## ordered Sn₀.₅Ge₀.₅Bi₂Te₄ (C2/m), 2D sheet, 2 layers
PW91 results
electron affinity χ: 4.1 eV

## theta-alumina, (100) facet, 17.4 Å film
revPBE results
calculated E_g: 4.3 eV
experimental value: bulk Al2O3 (θ, C2/m): band gap 7.4 eV

## ordered Cd₀.₂Zn₀.₈Se (Cm)
PBEsol results
cell parameter a: 6.984 Å
b: 4.042 Å
lattice constant c: 16.74 Å
density: 5.454 g cm⁻³
average nearest-neighbour interatomic distance: 2.451 Å
average distance between Cd and its 4 nearest neighbours: 2.587 Å

## Sn₂AgPd₂ (P3m1), neutral Pd vacancy defect (Vac(Pd)) (next to 3 Ag, 3 Pd and 5 Sn), 30-atom cell
rSCAN results
electronic density of states near the Fermi level (within about 0.4 eV): 0.313 states/eV per atom

## indium metaphosphate (Cc)
PBE results
volume: 14 Å3/atom
experimental value: volume 13.12 Å³/atom (diffraction)

## GaReBe₄ (F-43m)
PBEsol results
cell parameter a: 6.170 Å

## Mn3Pt (P63/mmc), (10-10) surface, 8.9 Å film
PBE results
remark: doubtful
DOS(E_F): 0.848 states/eV per atom

## Al2CO (P-6m2), (11-20) surface, 6.9 Å film
r²SCAN results
IP: 5.4 eV